Calculated properties

formula, space group, case, functional, remark, result, observed
C18H10Cl2O2S2, P-1, under 8 GPa, r2SCAN+D3(BJ), -, atomic volume 8.6 Å3/atom, "C18H10Cl2O2S2 (P-1) at ambient pressure: volume = 11.20 Å³/atom (130 K, diffraction)"
VCoGe, P6_3mc, -, RPA@r2SCAN, doubtful: it includes the strain energy of another functional's geometry, ΔE_f -0.29 eV/atom, -
NbVReMoB4, Amm2, "(100) biaxial strain, ε = -0.5%", rMS-RPBEl, -, density of states N(E) averaged over approximately E_F ± 0.4 eV 0.415 states/eV per atom, -
NaC2N3, Pnma, lattice fixed to that of AgC2N3, r2SCAN, -, electron band mass 1.38 mₑ, -
InSbSTe2, Imm2, lattice fixed to that of BiSbSTe2, PBEsol, -, density of states N(E) averaged over approximately E_F ± 0.2 eV 0.512 states/eV per atom, -
BaLa2ZnS5, I4/mcm, -, r2SCAN, -, cell length a 8.001 Å; c 13.67 Å; theoretical density 4.863 g cm⁻³; average distance from each atom to its closest neighbor 2.615 Å, "a = 7.982, c = 13.671 Å (diffraction)"
selenium monosulfide, P1, "(001) biaxial strain, ε = +2%", LDA, -, electron band mass 0.78 mₑ, -
magnesium germanium nitride, R-3m, +1% [1-100] uniaxial strain, r2SCAN+D3(BJ), -, total energy per atom referenced to zero strain 1.231 meV/atom; uniaxial normal stress (compression negative) 4.185 GPa, -
AgCd2GaS4, Pmn2_1, -, r2SCAN, -, atomic volume 23.5 Å3/atom, "volume = 23.30 Å³/atom (293 K, diffraction)"
Sr3RuFe2O9, P-3m1, "(11-20) biaxial strain, ε = +1%", r2SCAN, -, atomic volume 12.0 Å3/atom, -
AlB2-type HfB2, P6/mmm, +2% uniaxial strain along [0001], r2SCAN, -, cell length a 3.123 Å; c 3.548 Å; theoretical density 11.09 g cm⁻³; average distance from each atom to its closest neighbor 2.045 Å; minimum first-shell distance around B 1.803 Å; longest B–X distance (X = first-shell neighbor) 1.803 Å, "unstrained HfB2 (P6/mmm): a = 3.142, c = 3.476 Å, density = 11.2 g/cm³ (ceramic, bulk density)"
MnNi5Al4, P4/mmm, -, PBEsol, -, net magnetic moment μ 0.42 Bohr magnetons per atom, -
CoNi5Ir, I4mm, -, PET-OMat-S (machine-learned potential), -, stiffness matrix element C44 140.2 GPa; ν_VRH 0.297; longitudinal wave speed c_L in a polycrystal 5.526 km/s; v_t (polycrystal) 2.968 km/s; Debye temperature (elastic) 437.6 K, -
NbSn2S2Se4, P3m1, "+2.4% (0001) biaxial strain, out-of-plane dimension fixed", r2SCAN+D3(BJ), -, average distance from each atom to its closest neighbor 2.684 Å; minimum first-shell distance around Se 2.732 Å; longest Se–X distance (X = first-shell neighbor) 3.450 Å, -
HfZr2VS8, C222, -, PBEsol+SOC, -, net magnetic moment μ 0.08 Bohr magnetons per atom, -
C7H5NO5, P-1, "(100) biaxial strain, ε = -1.6%", r2SCAN+rVV10, -, atomic volume 9.3 Å3/atom, "unstrained C7H5NO5 (P-1): volume = 10.21 Å³/atom (298 K, diffraction)"
Mg4ZnSeTe4, Cm, -, TASK, -, calculated E_g (direct) 3.752 eV, -
YPd2Ge2, I4/mmm, -, LAK, -, atomic volume 19.0 Å3/atom, -
Zr2CoNi3Ge3, Amm2, "(001) biaxial strain, ε = +2%", r2SCAN+SOC, -, density of states N(E) averaged over approximately E_F ± 0.2 eV 0.682 states/eV per atom; total energy per atom referenced to zero strain 11.40 meV/atom; avg. in-plane stress (+ = tension) 6.293 GPa, -
Ga4As3Sb, P-43m, -, PBEsol, -, bulk modulus B 63 GPa, -
C6H5FN2, P-1, at 4 GPa, HSE06+D3, -, calculated E_g (direct) 4.446 eV, -
In4NPAs2, P-4m2, -, GFN1-xTB (tight binding), -, stiffness matrix element C11 91.18 GPa; stiffness matrix element C12 45.10 GPa; stiffness matrix element C13 49.16 GPa; stiffness matrix element C33 73.45 GPa; stiffness matrix element C44 -6.47 GPa, -
Mn3Fe2Ni2, Imm2, under 15 GPa, PBEsol+DMFT, -, largest persistent d-electron local moment in the paramagnet 0.863 μB; largest unscreened (instantaneous) d-shell local moment 2.156 μB; quasiparticle mass enhancement 1.843, -
Zr2FeNi9, P4/mmm, -, HSE06, -, atomic volume 12.3 Å3/atom, -
Ba2GdSbO6, P4/mmm, "67% unlike-species pairs, P4/mmm ordering", HSE06, -, highest spin magnetic moment among all atomic sites 6.825 μB, -
WNi8, I4/mmm, -, HSE06, -, calculated energy gap 0.00 eV, -
magnesium orthosilicate, P-3m1, "(0001) biaxial strain, ε = -0.8%", rMS-RPBEl, -, calculated energy gap 5.20 eV, "unstrained Mg2SiO4 (forsterite, Pnma): band gap = 8.8 eV (298 K, approximate value)"
GaAl3P4, Pmm2, -, HSE06, -, calculated E_g (direct) 2.295 eV, -
C7H7NO2S4, P2_1/c, under 3 GPa, HSE06+D3, doubtful, directionally averaged hole effective mass (harmonic mean) 4.307 mₑ, -
CdSc2SnO6, R3, +1% [0001] uniaxial strain, PET-OMat-S (machine-learned potential), -, atomic volume 12.8 Å3/atom, -
BaZnGe2O6, R-3, -, PBEsol, -, electron band mass 0.37 mₑ, -
Cd3Mg3S2Se4, P3m1, -2% [11-20] uniaxial strain, CAM-B3LYP, -, calculated E_g (direct) 4.808 eV, -